DFT results

| Formula | Space group | System | Functional | Remark | Result | measured |
|---|---|---|---|---|---|---|
| SnNb$_2$MoS$_8$ | P3m1, trigonal | - | HSE06+D3(BJ) | - | maximum spin magnetic moment on a single atom 0.643 μ_B | - |
| CePtIn (10$\bar{1}$0) surface | P$\bar{6}$2m, hexagonal | slab thickness = 6.5 Å | DFT-r2SCAN | - | electron work function 2.89 eV | - |
| Mo₅RuIrAl | Pmm2 | neutral ruthenium antisite on the iridium site, 32 atoms per supercell, pure elements as reference | MACE-MPA-0 (machine-learned potential) | - | defect formation enthalpy ΔH$_f$ 0.49 eV | - |
| ZnGa$_5$O$_8$ | I$\bar{4}$m2, tetragonal | neutral V$_\text{O}$ defect (next to 3 Ga and 1 Zn), 28-atom simulation cell | DFT-r2SCAN | - | mean radial shift ⟨Δr⟩ of the defect's first neighbours (negative if inward) -0.174 Å; largest displacement of a host atom 0.610 Å | - |
| Nb$_2$O$_2$F$_3$ (001) surface | C2/c, monoclinic | slab thickness = 13.4 Å | DFT-PBEsol | - | surface energy per unit area 0.97 J m-2 | - |
| MgCd$_2$ZnS$_4$ (11$\bar{2}$0) surface | R3m, rhombohedral | slab thickness = 8.0 Å | HISS | - | ionization potential (IP) 7.14 eV | - |
| HfMoCr4 | F-43m | neutral Cr vacancy, 24-atom cell | DFT-r2SCAN | - | mean density of states in a window of roughly ±0.4 eV centred on E$_F$ 0.862 states/eV per atom | - |
| Ta$_3$Nb$_4$N$_7$ | Amm2, orthorhombic | - | r2SCAN+SOC | doubtful: it includes the strain energy of another functional's geometry | formation energy from the elements -1.33 eV per atom | - |
| double perovskite MgLa$_2$GeO$_6$ | - | Ir$_\text{Mg}$ defect, 1 out of 4 | SOGGA | - | substitutional energy 7.79 eV | - |
| YPd$_2$Al | P6$_3$/mmc, hexagonal | - | DFT-r2SCAN | - | mean density of states in a window of roughly ±0.4 eV centred on E$_F$ 0.525 states/eV per atom | - |
| full-Heusler Co$_2$FeSi | - | - | HISS | - | mean density of states in a window of roughly ±0.4 eV centred on E$_F$ 0.104 states/eV per atom; DOS spin polarization near E$_F$ 99.94 %; maximum spin magnetic moment on a single atom 3.363 μ_B | ordered moment 2.6 μB (L2_1 full Heusler, for Fe, 300 K, XMCD at L2) |
| LiScPb$_2$O$_6$ | R3, rhombohedral | In$_\text{Pb}$ defect (site 1 of 2), x_In = 12.5% | PBE0 | - | net magnetic moment of the simulation cell (spin only) 1 μ_B; maximum spin magnetic moment on a single atom 0.181 μ_B | - |
| Zr4PtCu | - | (100) film, about 10 Å thick, with Hf for the outermost Zr | MS-B86bl | - | mean density of states in a window of roughly ±0.2 eV centred on E$_F$ 1.057 states/eV per atom | - |
| HfZr$_2$SSe$_5$ | P3m1, trigonal | - | SCAN0 | - | computed maximum bandgap in the neighbourhood of the Fermi energy 1.987 eV; computed occupied-unoccupied gap 1.987 eV | - |
| CrTi$_2$ZrN$_4$ | P4/mmm, tetragonal | neutral V$_\text{Zr}$ defect, 32-atom simulation cell | r2SCAN+rVV10 | - | mean density of states in a window of roughly ±0.4 eV centred on E$_F$ 0.373 states/eV per atom; DOS spin polarization near E$_F$ 9.14 %; maximum spin magnetic moment on a single atom 2.573 μ_B | - |
| Y$_2$Zr$_2$N$_3$ | P$\bar{1}$, triclinic | neutral Zr$_\text{Y}$ defect, pure-element reservoirs, 35-atom supercell | PET-MAD-S 1.6 (machine-learned potential) | - | defect formation enthalpy ΔH$_f$ 0.18 eV | - |